When Ba3CaV4O12 (space group Pmmm) is calculated with PBE+U, the largest atomic spin magnetic moment is 1.200 μB. When Co3O4 (space group Fd-3m) (+2.4% biaxial strain in the (111) plane) is calculated with PW91, the largest atomic spin magnetic moment is 2.275 μB. Experiment gives unstrained Co3O4 (normal spinel, Fd-3m) an ordered moment of 3.02 μB (for Co). We ran r²SCAN+rVV10 on CdI2-type VCl2 (space group P-3m1) (remark: not the ground state) and found that its largest atomic spin magnetic moment is 2.510 μB. We ran PBE+U on Gd2IrCo2Ge5 (space group Ima2) and found that its largest atomic spin magnetic moment is 6.900 μB. When La2FeScO6 (space group P4/mmm) is calculated with vdW-DF-C09 (remark: doubtful), the largest atomic spin magnetic moment is 2.169 μB. We ran PBEsol on CeVO3 (space group Pm-3m) (remark: doubtful) and found that its largest atomic spin magnetic moment is 0.983 μB. When LaCeO3 (space group P3m1) is calculated with PBE0, the largest atomic spin magnetic moment is 0.961 μB. We ran vdW-DF-cx on KNaCr2Se4 (space group C2/m) (ferromagnetic) and found that its largest atomic spin magnetic moment is 3.228 μB. We ran r2SCAN on Cs2AgFeF6 (space group P-3m1) and found that its largest atomic spin magnetic moment is 4.260 μB. We ran r2SCAN on Cu2NiV3O8 (space group C2/m) and found that its largest atomic spin magnetic moment is 1.610 μB. We ran r2SCAN on MgMnTe2 (space group P-4m2) and found that its largest atomic spin magnetic moment is 4.361 μB. When rhombohedral BiFeO3 (space group R3c) is calculated with LDA+U (remark: not the ground state), the largest atomic spin magnetic moment is 4.120 μB. As measured, BiFeO3 (R3c) has an ordered moment of 3.7 μB (perovskite, for Fe, neutron diffraction).